orthorhombic Ta<sub>3</sub>Mo<sub>5</sub> (Imm2, No. 44), at 4 GPa / HSE06 hybrid DFT / electronic density of states near the Fermi level (within about 0.2 eV) 0.398 states/eV per atom
triclinic Sb<sub>2</sub>S<sub>7</sub> (P-1, No. 2), -1% biaxial strain parallel to (001) / HSE06+D3(BJ) / computed E<sub>gap</sub> 1.9 eV
MgNiGa5 (P4/mmm) / PBEsol+SOC / computed E<sub>gap</sub> 0.0 eV
Pd2SeS3 (P21), -0.8% biaxial strain in the (001) plane / r2SCAN+rVV10 / volume 20 Å3/atom
monoclinic Pb<sub>3</sub>Sn<sub>2</sub>CdTe<sub>6</sub> (C2/m, No. 12), at 1 GPa / GGA-PBEsol / volume 31 Å3/atom
monoclinic C<sub>6</sub>Br<sub>3</sub>F<sub>3</sub> (C2/c, No. 15) / rev-vdW-DF2 (remark: doubtful) / hole effective mass (harmonic mean over directions) 3.114 m₀
Ti2Ni2In (P4/mbm) / MACE-MPA-0 (machine-learned potential) / frequency of the lowest Γ-point optical mode (negative values denote imaginary frequencies) 80.72 cm-1
U2OsC2 (I4/mmm), +1.2% biaxial strain in the (001) plane / PET-OMat-S (machine-learned potential) (remark: without LO-TO splitting) / highest phonon wavenumber at q = 0 (without LO–TO splitting) 611 cm-1
cubic VPb (P2<sub>1</sub>3, No. 198) / HSE06 hybrid DFT (remark: doubtful: the cell is unstable against strain in DFT) / elastic stiffness coefficient c<sub>11</sub> 105.9 GPa / elastic stiffness coefficient c<sub>12</sub> 121.5 GPa / elastic stiffness coefficient c<sub>44</sub> -253.8 GPa
monoclinic Rb<sub>2</sub>SrZn<sub>2</sub>S<sub>4</sub> (C2/m, No. 12) / SevenNet-0 (machine-learned potential) / isotropic shear modulus μ (Hill approximation) 11.78 GPa / polycrystalline Young's modulus (Hill) 30.07 GPa / Poisson's ratio from the Hill-averaged bulk and shear moduli 0.277 / polycrystalline longitudinal sound velocity 3.308 km s⁻¹ / aggregate shear-wave velocity V<sub>S</sub> 1.838 km s⁻¹ / elastic-constant Debye temperature T<sub>D</sub> 202.2 K
K2N2F (C2/m) / r2SCAN meta-GGA (remark: doubtful: two programs disagree under PBEsol) / lattice constant b 3.783 angstrom
orthorhombic CuBi (Pmma, No. 51) / rev-vdW-DF2 / electronic density of states near the Fermi level (within about 0.2 eV) 0.350 states/eV per atom
rhombohedral Hf<sub>6</sub>NO (R-3, No. 148) / r2SCAN meta-GGA / formation energy from the elements -1.3 eV atom⁻¹
orthorhombic CaV<sub>2</sub>O<sub>4</sub> (Cmcm, No. 63) / HSE06 hybrid DFT (remark: not the ground state; doubtful) / volume 10 Å3/atom; vs expt.: CaV2O4 (Pnma): volume 10.54 Å³/atom (diffraction)
hexagonal Co<sub>2</sub>Cu<sub>2</sub>GaSb (P-6m2, No. 187) / GGA-PBEsol / formation energy from the elements 0.0 eV atom⁻¹
BaYCu2Ga2 (P-3m1) / GGA-PBEsol / electronic density of states near the Fermi level (within about 0.2 eV) 0.718 states/eV per atom
monoclinic MgAl<sub>2</sub>Se<sub>2</sub>Te<sub>2</sub> (C2, No. 5) / HSE06 hybrid DFT / volume 29 Å3/atom
magnesium metasilicate post-perovskite (Cmcm, No. 63) / TPSS (remark: doubtful: it includes the strain energy of another functional's geometry) / formation energy from the elements -2.7 eV atom⁻¹; vs expt.: MgSiO3 (enstatite, Pbca): formation enthalpy -1547.8 kJ/mol (298 K)
trigonal WV<sub>3</sub>S<sub>2</sub>Se<sub>6</sub> (P3m1, No. 156) / rev-vdW-DF2 / formation energy from the elements -0.8 eV atom⁻¹
cubic TmIn<sub>3</sub> (Pm-3m, No. 221) / PBEsol+SOC / electronic density of states near the Fermi level (within about 0.2 eV) 2.468 states/eV per atom / largest local spin magnetic moment μ<sub>spin</sub> 1.082 μ_B / largest single-atom μ<sub>orb</sub> (magnitude) 2.011 μ_B
monoclinic Hf<sub>4</sub>VRuN<sub>4</sub> (Cm, No. 8) / PBEsol+DMFT / largest persistent d-electron local moment in the paramagnet 0.342 μ_B / maximum instantaneous local moment of a d shell 1.764 μ_B / m*/m<sub>band</sub> 1.179
rock-salt zinc oxide, uniaxially strained by -1% along [111] / PET-MAD-S 1.6 (machine-learned potential) / ΔE vs. the undeformed cell 0.731 meV atom⁻¹ / σ<sub>uniaxial</sub> (tensile > 0) -2.411 GPa
monoclinic MgMn<sub>2</sub>Zn<sub>3</sub>S<sub>2</sub>Se<sub>4</sub> (Cm, No. 8) / GGA-PBEsol / total magnetic moment per atom 0.8 μ_B/atom
tetragonal Rb<sub>2</sub>NbBr<sub>2</sub>I<sub>4</sub> (I4/mmm, No. 139) / r2SCAN meta-GGA (remark: doubtful: a missing or small moment may come from starting with too little spin, or none) / electronic density of states near the Fermi level (within about 0.2 eV) 0.925 states/eV per atom
scheelite-type yttrium orthovanadate (I4<sub>1</sub>/a, No. 88), -1.2% biaxial strain parallel to (100) / RS-DDH / computed E<sub>gap</sub> 4.8 eV; vs expt.: unstrained YVO4 (I41/amd): band gap 3.8 eV
MgCo2Ge (P4/mmm) / GGA-PBEsol / volume 12 Å3/atom
Ir7Ge (Fm-3m) / r2SCAN meta-GGA / volume 14 Å3/atom
α-SnSe (Pnma) / r2SCANh / computed E<sub>gap</sub> 1.3 eV; vs expt.: band gap 0.9 eV (Pnma, indirect)
Sn5SSe8Te (P3m1) / r2SCAN+D3(BJ) / volume 27 Å3/atom
Mn7CuO8 (P4/mmm) / GGA-PBEsol (remark: not the ground state; without LO-TO splitting) / highest phonon wavenumber at q = 0 (without LO–TO splitting) 443 cm-1
orthorhombic TiGe (Cmmm, No. 65) / DFT-LDA (remark: without LO-TO splitting) / highest phonon wavenumber at q = 0 (without LO–TO splitting) 299 cm-1
rhombohedral Cu<sub>3</sub>VSe<sub>2</sub>Te<sub>2</sub> (R3m, No. 160) / PBEsol0 (remark: doubtful: it includes the strain energy of another functional's geometry) / E − E(Cmm2 ordering) 4.295 meV atom⁻¹